formula, symmetry, system, method, remark, result, experiment
ordered NaLiS0.5Se0.5, "R3m, rhombohedral", -, DFT (LDA), -, frequency of the lowest Γ-point optical mode (negative values denote imaginary frequencies) 87.15 cm-1, -
zinc blende ScN, "F-43m, cubic", -, GW (G0W0@PBE), -, calculated electronic band gap 3.49 eV, "ScN (rock salt, Fm-3m): band gap 1.2 eV (ARPES)"
Zn2InVAs4, "I-4, tetragonal", -, PET-OMAD-S (machine-learned potential), -, volume 23.3 Å³/atom, -
CdZnTe2, R-3m, -, DFT-PBEsol, -, volume 24.8 Å³/atom, -
CsAg2In2As3, "P-4m2, tetragonal", under biaxial strain of +0.75% in the (001) plane, SevenNet-0 (machine-learned potential), without LO-TO splitting, top zone-centre optical mode 164 cm-1, -
ordered In0.5Ga0.5S0.5Se0.5, "P3m1, trigonal", "(0001) in-plane biaxial strain of +3%, no out-of-plane cell relaxation", PBE+D3(BJ), -, calculated electronic band gap 0.32 eV, -
2H-SiC, -, under biaxial strain of +1% in the (0001) plane, PET-OMAD-S (machine-learned potential), -, strain energy 3.876 meV per atom; mean in-plane normal stress in the tension-positive convention 5.796 GPa, -
Cs4InNbBr12, "R-3m, rhombohedral", "+1.6% strain along the [11-20] axis, no transverse cell relaxation", DFT-PBEsol, doubtful, conduction-band effective mass 2.67 mₑ, -
ordered In0.25Al0.75N, "P3m1, trigonal", -, revPBE+D3(BJ), -, formation energy from the elements -0.93 eV atom⁻¹, -
Si7Ge3Sn4, "R3m, rhombohedral", -, PET-OMAD-S (machine-learned potential), -, volume 24.2 Å³/atom, -
SrLaAlO4, "I4mm, tetragonal", -, RPBE, -, calculated electronic band gap 3.26 eV, -
ordered CdS0.25Se0.5Te0.25, "P3m1, trigonal", -, GLLB-SC, -, harmonic mean of the directional hole effective masses 0.282 mₑ, -
AsAl2BN4, "Pm, monoclinic", under biaxial strain of +0.75% in the (001) plane, DFT-PBE, -, conduction-band effective mass 0.96 mₑ, -
Pt2Mo-type VNi2, "Immm, orthorhombic", -, DFT (LDA), -, volume 10.6 Å³/atom, volume 11.57 Å³/atom (diffraction)
ordered VMoGe1.5Si2.5, "Amm2, orthorhombic", -, DFT-PBE, -, DOS within ~0.4 eV of E_F 0.359 states/eV per atom, -
L10 FePt, P4/mmm, at 20 GPa, DFT-PBE, -, lattice parameter a 2.655 Å; lattice parameter c 3.665 Å; density 16.13 g/cm³; average nearest-neighbor distance 2.623 Å; minimum distance from Fe to its nearest neighbors 2.623 Å; d_max from Fe to its first coordination shell 2.655 Å, "FePt (P4/mmm) at ambient pressure: a = 2.724, c = 3.72 Å (X-ray diffraction); FePt (tetraferroplatinum, P4/mmm) at ambient pressure: density 15.07 g/cm³"